First-principles data

compound & space group & case & functional & remark & result & measured \\
\hline
ordered SnZrSe$_{3.5}$Te$_{0.5}$ & Pm & - & M06-SX & - & computed electronic band gap 0.0 eV & - \\
W-Mo-Ru-Cu compound WMoRuCu & Pmm2 & at 10 GPa & DFT-PBEsol & - & D(E) averaged from about 0.2 eV below to about 0.2 eV above E$_F$ 0.721 states/eV per atom; Fermi velocity averaged over the Fermi surface 4.071 10⁵ m/s & - \\
Sr-Li-Al compound Sr$_2$LiAl$_7$ & P$\bar{4}$m2 & - & DFT-r2SCAN & doubtful & D(E) averaged from about 0.2 eV below to about 0.2 eV above E$_F$ 0.313 states/eV per atom & - \\
SiO2 & Ama2 & at 16 GPa & DFT-PBEsol & - & atomic volume 11 Å^3/atom & SiO2 (P3221) at ambient pressure: volume = 12.56 Å³/atom (diffraction) \\
CoNiAgAl3 & I4/mmm & - & vdW-DF3-opt1 & - & atomic volume 13 Å^3/atom & - \\
Na2ScTiSe4 & P2/m & - & DFT-PBEsol & - & magnetic moment per atom 0.1 μB/atom & - \\
ScP & P63/mmc & started as NiAs type & SOGGA & - & atomic volume 19 Å^3/atom & ScP (Fm-3m): volume = 18.74 Å³/atom (diffraction) \\
ScOI & C2/m & -1% biaxial strain in the (100) plane & r2SCAN+D3(BJ) & - & computed smallest direct gap 2.471 eV & - \\
Fe-Co-Ni compound FeCo$_3$Ni$_3$ & P6$_3$/m & - & rVV10 & - & magnetic moment per atom 1.3 μB/atom & - \\
Al-Rh-Pt compound Al$_5$RhPt$_2$ & P3m1 & - & DFT-PBEsol & - & atomic volume 15 Å^3/atom & - \\
francium copper silver phosphide (Fr$_3$CuAg$_2$P$_2$) & C2/m & - & DFT-HSE06 & - & computed electronic band gap 1.8 eV & - \\
TeP$_2$O$_6$F$_2$ & P$\bar{3}$ & - & HSE06+D3 & - & computed electronic band gap 5.1 eV & - \\
potassium praseodymium oxide (KPrO$_2$) & R$\bar{3}$m & - & DFT-r2SCAN & - & atomic volume 18 Å^3/atom & volume = 17.83 Å³/atom (diffraction) \\
BaCaPb & P4/nmm & - & N12 & - & computed electronic band gap 0.0 eV & - \\
ordered Al$_{0.125}$In$_{0.375}$Ga$_{0.5}$As$_{0.75}$Sb$_{0.25}$ & Pm & - & PET-OMAD-S (machine-learned potential) & - & lowest ω$_{opt}$(Γ) (< 0 if imaginary) 35.69 1/cm & - \\
bismuth gallium chloride (BiGaCl$_6$) & R$\bar{3}$ & - & DFT-PBEsol & - & formation energy -1.0 eV atom⁻¹ & - \\